We ran WC on Ta4NbWCN5 (No. 6) and found that its calculated band gap is 0.00 eV.

When the SnSiO4 (100) surface (No. 31) (film 7.5 angstroms in thickness) is calculated with PBE, the calculated band gap is 0.48 eV.

We ran GW (G0W0 from PBE) on In4TeSeS2 (P3m1) and found that its calculated band gap is 0.61 eV.

When the SrFCl (11-20) surface (No. 194) (film 4.1 angstroms in thickness) is calculated with HSE06@PBE, the calculated band gap is 7.20 eV.

We ran LDA on CrAlO2Cl2 (No. 25) and found that its calculated band gap is 0.79 eV.

We ran r2SCAN on the strontium hafnate (100) surface (No. 62) (film 11.6 angstroms in thickness) and found that its calculated band gap is 4.22 eV. In experiments on SrHfO3 (Pnma), the band gap is 6.1 eV (film, spectroscopic ellipsometry).

When the cadmium nickel oxide CdNiO2 (No. 156) is calculated with LDA, the calculated band gap is 0.00 eV.

We ran HSE03 on a 2D sheet of antimony triselenide (No. 62) (2-layer stack) and found that its calculated band gap is 1.06 eV. Experimentally, bulk Sb2Se3 (Pnma) has a band gap of 1.2 eV (300 K).

When the cesium calcium bromide (10-10) surface (No. 194) (film 6.7 angstroms in thickness) is calculated with PBE0@PBE, the calculated band gap is 6.63 eV.

When the (11-20) surface of A-type Y2O3 (P-3m1) (5.5 Å film) is calculated with WC, the calculated band gap is 2.29 eV. Experiment gives bulk Y2O3 (Ia-3) a band gap of 5.6 eV (approximate value).

When a (110)-oriented surface of strontium calcium osmium hydride SrCaOsH6 (No. 216) (film 7.8 angstroms in thickness) is calculated with HSE06@PBE, the calculated band gap is 2.86 eV.

We ran PBE0@PBE on the (110) surface of zinc-blende GaP (F-43m) (15.6 Å film) and found that its calculated band gap is 2.48 eV. When bulk GaP (zincblende, F-43m) is measured, the band gap is 2.3 eV (300 K).

When a sheet of Al8Te4SeS3 is calculated with optB86b-vdW, the calculated band gap is 1.28 eV.

When a sheet of Hf2ZrMoSe4Te4 is calculated with HSE06, the calculated band gap is 0.00 eV.

When a (100) film of ScIn3Te4 (about 8 Å thick, with Se for the outermost Te) is calculated with LDA, the calculated band gap is 0.82 eV.

When a (010) surface slab of titanium monosilicide (~8 Å thick) is calculated with SCAN, the calculated band gap is 0.00 eV.

We ran LDA on the indium gallium antimonide In2GaSb3 (No. 119) and found that its calculated band gap is 0.00 eV.

We ran PBE0@PBE on the (001) surface of BiS2 (C2/m) (4.4 Å film) and found that its calculated band gap is 2.94 eV. Experiment gives BiS2 (monoclinic high-pressure phase, C2/m) a band gap of 1.1 eV (powder, UV-Vis-NIR spectroscopy).

When 1T-hafnium disulfide (No. 164) is calculated with HSE06, the calculated band gap is 1.67 eV. Experiment gives it a band gap of 2.0 eV (indirect).

When the Ge2Si3 (001) surface (No. 12) (10.6 Å slab, dangling bonds saturated with H) is calculated with HSE06, the calculated band gap is 1.93 eV.

We ran AM05 on the Ni2GeSi (100) surface (No. 31) (film 5.1 angstroms in thickness) and found that its calculated band gap is 0.00 eV.

We ran HSE03 on GaAl3B2P6 (Cm) and found that its calculated band gap is 1.24 eV.

When the tetragonal hafnia (100) surface (film 5.4 angstroms in thickness) is calculated with HSE06@PBE, the calculated band gap is 4.19 eV. In the lab, bulk HfO2 (amorphous) shows a band gap of 5.7 eV (electron energy loss spectroscopy).

We ran PBEsol+SOC on the indium (0001) surface (No. 194) (film 13.6 angstroms in thickness) and found that its calculated band gap is 0.00 eV. When bulk In (I4/mmm) is measured, the band gap is 0 eV (a metal, no gap).

We ran PBE0 on SiGe3 (No. 115) and found that its calculated band gap is 1.46 eV.

When the wurtzite aluminum nitride (10-10) surface (film 16.2 angstroms in thickness) is calculated with SCAN, the calculated band gap is 3.17 eV. Experiment gives bulk AlN (wurtzite, P63mc) a band gap of 6.2 eV (298 K).

When the Cd3Se2S (010) surface (No. 36) (film 11.0 angstroms in thickness) is calculated with r2SCAN, the calculated band gap is 1.66 eV.

When the yttrium zinc selenide Y2ZnSe4 (No. 227) is calculated with PBE0, the calculated band gap is 1.83 eV.

When the magnesium cadmium oxide Mg4Cd3O7 (No. 12) is calculated with HSE03, the calculated band gap is 2.24 eV.

We ran PBE0@PBE on the gallium aluminum arsenide Ga4AlAs5 (No. 8) and found that its calculated band gap is 1.68 eV. Measurements on Al0.2Ga0.8As (alloy, F-43m) find a band gap of 1.7 eV (film, host layers of quantum well solar cell).

When the (010) surface of CrZn2Te3 (Imm2) (13.2 Å film) is calculated with PBE, the calculated band gap is 0.00 eV.

We ran PBE+D3(BJ) on orthorhombic ZnSiN2 (Pna21) and found that its calculated band gap is 3.22 eV.